First-principles data

crystal & space group & case & functional & remark & result & expt. \\
\hline
Mg3ZrIr4 & P4/mmm & neutral Mg vacancy (site 1 of 3), 32-atom cell & HSE12s & - & density of states within about 0.4 eV of the Fermi level 0.336 states/eV per atom & - \\
Ba5Nb4O15 & P-3m1 & Bi substituting for Nb (6-fold site), 1 in 4 & HSE06 & - & computed widest gap near the Fermi level 3.354 eV; computed gap between filled and empty levels 3.354 eV & undoped Ba5Nb4O15 (P-3m1): band gap 3.91 eV (powder, diffuse reflectance onset) \\
Rb2LiCrI6 (rubidium lithium chromium iodide) & - & (10-10)-oriented film, about 14 Å thick, orientation given in the ordered crystal's axes, with bromine in place of the outermost iodine & HSE06 & - & computed band gap 2.08 eV & - \\
(100) orthorhombic HfZrAs2S2 surface & Imm2, no. 44 & 7.1 Å thick & optB88-vdW & doubtful: it includes the strain energy of another functional's geometry & surface energy 1.48 J/m2 & - \\
(110) half-Heusler TiRhSb surface & F-43m, no. 216 & 4.3 Å thick & HSE06 & - & computed band gap 0.88 eV & - \\
B-Nb2O5 & C2/c & Zn substituting for Nb, 1 in 8 & r2SCAN50 & doubtful & computed widest gap near the Fermi level 5.224 eV & undoped Nb2O5 (amorphous): band gap 3.4 eV \\
(10-11) hexagonal intermetallic HfFe6Sn6 surface & P6/mmm, no. 191 & 4.1 Å thick & r²SCAN & not the ground state & computed band gap 0.00 eV & - \\
tetragonal FrCs2NbO4 (francium cesium niobium oxide) & I-42m, no. 121 & - & vdW-DF-cx & - & formation energy -2.21 eV/atom & - \\
Ag2GaAlSe4 & I-4 & neutral Ag-on-Ga antisite, 32-atom cell, from the pure elements & PET-MAD-S 1.6 (machine-learned potential) & - & formation energy 2.43 eV & - \\
(100) γ-tellurium dioxide surface & - & 4.3 Å thick & SG4 & - & computed smallest direct gap 3.465 eV & bulk TeO2 (alpha-TeO2 (paratellurite), P41212): smallest direct gap 3.79 eV (powder, diffuse reflectance spectroscopy) \\
(110) cubic intermetallic ScZrZn2 surface & Fm-3m, no. 225 & 7.0 Å thick & OFR2 & - & work function 3.98 eV & - \\
hexagonal intermetallic Nb2PdAl3 & P63/mmc, no. 194 & - & MACE-MPA-0 (machine-learned potential) & without LO-TO splitting & highest zone-center phonon 456 cm-1 & - \\
tetragonal Zr5Te4 (zirconium telluride) & I4/m, no. 87 & substitutional N on the Te site (N_Te), 1/12 substitution & r2SCAN+SOC & - & density of states within about 0.4 eV of the Fermi level 0.617 states/eV per atom & - \\
tetragonal intermetallic WPd2Ag & P4/mmm, no. 123 & - & LDA & - & density of states within about 0.4 eV of the Fermi level 0.554 states/eV per atom & - \\
trigonal Cd6Zn6S9TeSe2 & P31m, no. 157 & - & MACE-MPA-0 (machine-learned potential) & - & transverse speed of sound in a polycrystal 2.073 km/s; elastic Debye temperature 238.2 K & - \\
(0001) rhombohedral intermetallic Ta2Mo5 surface & R-3m, no. 166 & 6.4 Å thick & HSEsol+SOC & - & computed band gap 0.00 eV & - \\